Calculations on Ga2InScO6 [P-3m1] (-2% biaxial strain in the (0001) plane) with PBE yield a calculated lowest direct bandgap of 2.482 eV.

Calculations on Ca3PI3 [Pm-3m] with PBE yield a C44 of 14.76 GPa, a ν_VRH of 0.240, a v_L (polycrystal) of 3.945 km/s, a transverse acoustic velocity v_T in polycrystalline form of 2.308 km/s and a Debye temperature derived from elastic moduli of 234.9 K.

Calculations on Cr4ZnCuO8 [I-4m2] (+3.6% biaxial strain in the (100) plane) with LDA yield a magnetization M of 0.02 μ_B/atom.

Calculations on L12 Pt3Ni with rev-vdW-DF2 yield a magnetization M of 0.25 μ_B/atom.

Calculations on HfCo2Si2 [I4/mmm] with PBEsol yield a mean atomic volume of 13.0 Å³ per atom.

Calculations on NbYBe2Si2 [P-3m1] (+1% biaxial strain in the (0001) plane) with PBEsol yield a lattice constant a of 3.760 Å, a length of lattice vector c of 7.267 Å, a crystal density of 4.778 g/cm3, an avg. NN distance r_NN of 2.382 Å, a shortest Y nearest-neighbour distance of 2.916 Å and a d_max from Y to its first coordination shell of 2.992 Å.

Calculations on Al4RhNi2Co [P4/mmm] with PET-OMat-S (machine-learned potential) yield an energy relative to the Pmmm ordering of 0.471 meV per atom.

Calculations on Mn2AlB2 MAB phase [Cmmm] (-2.4% uniaxial strain along [100]) with PBE yield a d_max from B to its first coordination shell of 1.733 Å and an average transverse strain of 0.912 %.

With LDA, we obtain for MoTiN2 [P-6m2] (-0.8% biaxial strain in the (0001) plane) a density of states N(E) averaged over approximately E_F ± 0.2 eV of 0.350 states/eV per atom, an average Fermi velocity of 2.150 10⁵ m/s, an energy difference ΔE with respect to the unstrained lattice of 3.011 meV per atom and an average in-plane stress (tensile positive) of -6.644 GPa.

With PBE+U, we obtain for Fe2CdF8 [I422] a mean atomic volume of 13.2 Å³ per atom.

With PBEsol, we obtain for MgCd2ZnS4 [P3m1] (+1.5% biaxial strain in the (0001) plane, other dimensions held) a min. optical phonon freq. at Γ (imag. as negative) of 36.37 cm⁻¹, an average electronic part of the relative permittivity of 5.616 and an isotropically averaged refractive index n(λ → ∞) of 2.370.

Calculations on W2TeS6O3 [Cmmm] with PET-OMat-S (machine-learned potential) (remark: without LO-TO splitting) yield a maximum zone-center phonon frequency (no LO-TO splitting) of 616 cm⁻¹.

With LDA, we obtain for beta-manganese dioxide (remark: not the ground state) a magnetization M of 0.60 μ_B/atom.

Calculations on ZnRhY2 [P4/mmm] with PBEsol (remark: doubtful) yield a density of states N(E) averaged over approximately E_F ± 0.2 eV of 0.696 states/eV per atom and an average Fermi velocity of 4.151 10⁵ m/s.

With LDA, we obtain for MnCl2 (manganese(II) chloride) [C2/m] (+4.5% shear strain between [010] and [100]) a largest atomic spin magnetic moment of 4.258 μ_B, an energy difference ΔE with respect to the unstrained lattice of 2.847 meV per atom and a shear stress τ of 0.989 GPa.

Calculations on Pb6SSe5 [C2/m] with PW91 yield a calculated lowest direct bandgap of 0.566 eV.

With r2SCAN, we obtain for CsLi3S2 [P-3m1] (+1% biaxial strain in the (0001) plane) a mean atomic volume of 32.4 Å³ per atom.

Calculations on hexagonal tungsten trioxide [P6/mmm] with PBE yield a lattice constant a of 7.459 Å, a length of lattice vector c of 3.834 Å, a crystal density of 6.251 g/cm3, an avg. NN distance r_NN of 1.919 Å and a minimum pair distance r_min around W sites of 1.917 Å. Measurements on it find a = 7.298, c = 3.899 Å (diffraction). Measurements on WO3 (P21/c) find a density of 7.16 g/cm³ (specific gravity).

With r2SCAN, we obtain for Sn2Cu3Ni3 [R-3m] (at 10 GPa) a density of states N(E) averaged over approximately E_F ± 0.2 eV of 0.387 states/eV per atom.

With PBE, we obtain for Hf3P2Se2S [Amm2] (at 4.5 GPa) a mean atomic volume of 19.5 Å³ per atom.

Calculations on wurtzite indium antimonide with PBEsol (remark: doubtful) yield a C44 of 16.12 GPa, a ν_VRH of 0.311, a Vickers hardness (empirical model) of 2.826 GPa, a v_L (polycrystal) of 3.493 km/s, a transverse acoustic velocity v_T in polycrystalline form of 1.830 km/s and a Debye temperature derived from elastic moduli of 186.0 K. In the lab, InSb (F-43m) shows a longitudinal speed of sound of 3.4 km/s, a transverse speed of sound of 1.91 km/s (293 K) and a Debye temperature of 203 K (referred to 0 K). In the lab, InSb (sphalerite, F-43m) shows a Poisson's ratio of 0.27 and a Knoop hardness of 2.2 GPa (25 g load).

Calculations on Gd2AgGe2 [P4/mbm] with PET-OMat-S (machine-learned potential) (remark: without LO-TO splitting) yield a maximum zone-center phonon frequency (no LO-TO splitting) of 218 cm⁻¹.

With PBEsol, we obtain for PdNiGe2 [Pmn21] (+1.5% uniaxial strain along [001]) a d_max from Ni to its first coordination shell of 2.947 Å and an average transverse strain of -0.573 %.

Calculations on GeSi4C5 [R3m] (at 1.5 GPa) with GFN1-xTB (tight binding) (remark: doubtful: it relaxed to a cell whose proportions differ from the given one's by over 8%) yield a calculated energy gap of 0.00 eV.